Simulation summary

| Compound | Space group | Case | Theory | Remark | Theoretical VBM–CBM gap [eV] | expt. |
|---|---|---|---|---|---|---|
| triclinic Cu2Ga2GeSiS8 | P1 | - | hybrid DFT (HSE06) | - | 3.10 | - |
| orthorhombic Ga2TeSe | Pmma | - | HSE06+D3 | - | 0.93 | GaTe0.5Se0.5 (alloy, monoclinic, C2/m): band gap 1.8 eV (nanostructure, photoluminescence) |
| orthorhombic Tl2GeO3 | P212121 | - | DFT (r2SCAN) | - | 1.91 | - |
| Ho3CuSiSe7 | P63 | - | DFT (r2SCAN) | 4f levels left out | 2.03 | - |
| monoclinic CaCeTiN3 | C2/c | - | hybrid DFT (HSE06) | - | 1.94 | - |
| cubic AgSbO3 | P23 | spin-unpolarized | DFT (r2SCAN) | - | 0.98 | AgSbO3 (phase not stated): band gap 2.58 eV |
| RbKNaTlF6 | P21 | - | hybrid DFT (HSE06) | - | 5.61 | - |
| LaTa2O5N | Pnma | - | hybrid DFT (HSE06) | - | 3.37 | - |
| triclinic Sr3Ge7Si5O27 | P1 | - | hybrid DFT (HSE06) | - | 4.90 | - |
| Lu15AgTi7WO40 | P1 | - | r2SCANh | - | 2.28 | - |
| hexagonal Ba2RuGe3 | P-62m | - | r2SCAN+rVV10 | - | 0.00 | - |
| NaGdO2 | R-3m | - | hybrid DFT (HSE06) | - | 5.59 | - |
| rhombohedral BiIn31Sn8S32 | R3 | - | HSEsol | - | 1.53 | - |
| monoclinic Zn16ReP7N24 | Cm | - | r2SCANh | - | 1.68 | - |
| monoclinic Li2MgB4C4 | P2/c | - | hybrid DFT (HSE06) | - | 1.90 | - |
| CuReO4 | P3121 | - | hybrid DFT (HSE06) | - | 2.65 | - |
| two-layer pseudowollastonite (CaSiO3) | - | - | SCAN | - | 5.41 | - |
| monoclinic Os4ZnGa6Si | P2 | - | DD-r2SCANH with spin-orbit coupling | - | 0.89 | - |
| monoclinic Be4TiN4 | P2/c | - | hybrid DFT (HSE06) | - | 2.36 | - |
| monoclinic InGa2AlO6 | C2/m | - | DFT-PBEsol | - | 2.21 | - |
| orthorhombic SnGe2Si | Pna21 | - | DFT (r2SCAN) | - | 0.36 | - |
| Ca5V3O13 | P-3 | no spin | r2SCAN+U | - | 2.71 | - |
| Mg2Cr3N5 | P63/mmc | - | hybrid DFT (HSE06) | - | 0.00 | - |
| trigonal Li3LaSb2 | P-3m1 | - | DFT (r2SCAN) | - | 0.46 | - |